When Ni3Co (Pm-3m) (on the lattice of Ni3Sn) is calculated with HSE (remark: doubtful: the run may have ended in a false, metastable or unconverged electronic or spin state), the average DOS within approximately ±0.2 eV of the Fermi level is 0.808 states/eV per atom, the near-EF spin polarization is -71.55 % and the largest atomic spin magnetic moment is 2.250 Bohr magnetons. In experiments on unstrained Ni3Co (alloy, Fm-3m), the ordered moment is 1.9 μB (for Co, neutron diffuse scattering).

We ran HSE on Cu8Co (I4/mmm) (on the lattice of Cu8Al) and found that its average DOS within approximately ±0.2 eV of the Fermi level is 0.260 states/eV per atom, its near-EF spin polarization is -7.68 % and its largest atomic spin magnetic moment is 2.005 Bohr magnetons.

When TaNbCN (P-3m1) (on the lattice of TaMoCN) is calculated with GGA-PBEsol, the average DOS within approximately ±0.2 eV of the Fermi level is 0.493 states/eV per atom.

We ran HISS on ZrTiGeSi3 (C2) and found that its average DOS within approximately ±0.2 eV of the Fermi level is 0.265 states/eV per atom.

We ran GGA-PBEsol on Co1 Ru5 Ta2 (I4/mmm, #139) (at p = 3 GPa) and found that its average DOS within approximately ±0.2 eV of the Fermi level is 1.076 states/eV per atom.

We ran r²SCAN-L on iron(II) sulfide (P4/nmm, #129) (+2% strain along the [100] axis, no transverse cell relaxation) and found that its average DOS within approximately ±0.2 eV of the Fermi level is 0.485 states/eV per atom and its mean magnitude of the group velocity on the Fermi surface is 3.224 10⁵ m/s.

When alpha-tantalum hemicarbide ((11-20)-plane biaxial strain: +1.6%, cell clamped out of plane) is calculated with HSE, the average DOS within approximately ±0.2 eV of the Fermi level is 0.209 states/eV per atom, the strain-induced change in total energy is 13.44 meV atom⁻¹ and the avg. in-plane stress (+ = tension) is 9.640 GPa.

We ran DFT-LDA on Cu2 Ge1 Si1 Sr1 (I4mm, #107) (with the lattice vectors of SrAg2GeSi) and found that its average DOS within approximately ±0.2 eV of the Fermi level is 0.371 states/eV per atom.

We ran r²SCAN-L on Ni1 Rh2 Ta1 (P4/mmm, #123) and found that its average DOS within approximately ±0.2 eV of the Fermi level is 0.874 states/eV per atom and its mean magnitude of the group velocity on the Fermi surface is 2.629 10⁵ m/s.

We ran DFT-LDA on A15 tungsten (-0.5% uniaxial strain parallel to [110]) and found that its average DOS within approximately ±0.2 eV of the Fermi level is 0.318 states/eV per atom.

We ran r²SCAN on Fe5 In1 (P-3m1, #164) and found that its average DOS within approximately ±0.2 eV of the Fermi level is 0.389 states/eV per atom, its near-EF spin polarization is -18.09 % and its largest atomic spin magnetic moment is 2.900 Bohr magnetons.

We ran HSE on N4 Ta1 Ti2 Zr1 (I4/mmm, #139) and found that its average DOS within approximately ±0.2 eV of the Fermi level is 0.352 states/eV per atom.